First-principles data

- wurtzite-kesterite Ag2ZnSiS4: HSE06 hybrid DFT theoretical minimum vertical band gap 3.082 eV, hole effective mass (harmonic mean over directions) 0.863 m₀; vs expt.: optical gap 3.28 eV
- hexagonal LiO (P63/mmc), +1.5% uniaxial strain along [1-100]: GLLB-SC theoretical minimum vertical band gap 4.693 eV; vs expt.: unstrained LiO (P63/mmc): optical gap 3.0 eV (powder, 295 K, UV/Vis diffuse reflectance)
- CuInSnTeSe3 (P1): vdW-DF3-opt2 theoretical minimum vertical band gap 0.261 eV
- C10H8N2 (P21/c), +3% uniaxial deformation along [001]: rSCAN theoretical minimum vertical band gap 3.445 eV
- hexagonal close-packed argon, pressurized to 2 GPa: HISS theoretical minimum vertical band gap 11.53 eV, hole effective mass (harmonic mean over directions) 2.133 m₀; vs expt.: Ar (Fm-3m) at ambient pressure: band gap 14.2 eV (exciton series limit in absorption and reflection)
- C3H20N4Te10 (Fmm2): B1WC theoretical minimum vertical band gap 1.331 eV
- Cd2Zn8Se3STe6 (Pm): HSE06 hybrid DFT theoretical minimum vertical band gap 1.020 eV
- Cs2RbAsF6 (Fm-3m), +1.2% (110) biaxial strain: r2SCAN meta-GGA theoretical minimum vertical band gap 4.962 eV
- beta-InSe (P63/mmc), +3.6% shear strain between [1-100] and [11-20]: HSE06+D3 theoretical minimum vertical band gap 1.262 eV, E(ε) − E(0) 2.907 meV/atom, shear stress 0.848 GPa; vs expt.: unstrained InSe (P63/mmc): band gap 1.34 eV (12 K, photoluminescence)
- chalcopyrite CuBS2, +1.6% (100) biaxial strain: DD-r²SCANH theoretical minimum vertical band gap 2.831 eV; vs expt.: unstrained CuBS2 (I-42d): band gap 3.61 eV (powder, UV-Vis diffuse reflectance)
- BaCaSbBr (R-3m): HSE06 hybrid DFT theoretical minimum vertical band gap 2.677 eV
- hafnium zirconium sulfide Hf3ZrS8 (R-3m), +3.6% [1-100] uniaxial strain, lateral dimensions fixed: rev-vdW-DF2 theoretical minimum vertical band gap 0.897 eV
- Al6NP4As (P3m1), pressurized to 2 GPa: rSCAN theoretical minimum vertical band gap 0.701 eV
- sodium hexafluorotantalate (Fm-3m), +3% (111) biaxial strain: TM theoretical minimum vertical band gap 6.529 eV
- As3InS6 (Cmc21): GGA-PBEsol theoretical minimum vertical band gap 0.942 eV
- rubidium potassium phosphide RbK5P2 (P3m1): HSEsol theoretical minimum vertical band gap 0.901 eV